GFN1-xTB (tight binding) run on InN (space group F-43m), -1% uniaxial strain along [111] finished: energy relative to the unstrained cell = 0.498 meV/atom, uniaxial stress, positive in tension = -0.927 GPa
PET-OMAD-S (machine-learned potential) run on 6H-Ba4O9Ta2 (space group P6_3/m, No. 176), +2.4% biaxial strain in the (0001) plane finished: volume = 18 Å³/atom [measured: unstrained Ba4O9Ta2 (P63/m): volume 17.83 Å³/atom (diffraction)]
DFT (r2SCAN) run on Ge2ZrTiO6 (space group Fm-3m) finished: electron effective mass = 0.29 m_e
DFT-PBE run on rhombohedral Sb (space group R-3m), -2.4% uniaxial strain along [0001] (remark: doubtful: the k-mesh, or the interpolation on it, may be too coarse) finished: density of states within about 0.2 eV of the Fermi level = 0.058 states/eV per atom
SevenNet-l3i5 (machine-learned potential) run on InMg4NbO8 (space group I-4, No. 82) finished: bulk modulus = 81 GPa
DFT-PBE run on F6FeLiTl2 (space group P-3m1, No. 164) finished: lowest optical phonon at the zone centre (negative if imaginary) = -28.33 cm⁻¹
DFT (r2SCAN) run on rock-salt sodium iodide finished: electron effective mass = 0.28 m_e
DFT (r2SCAN) run on WAs (space group P63mc) finished: formation energy = 0.5 eV/atom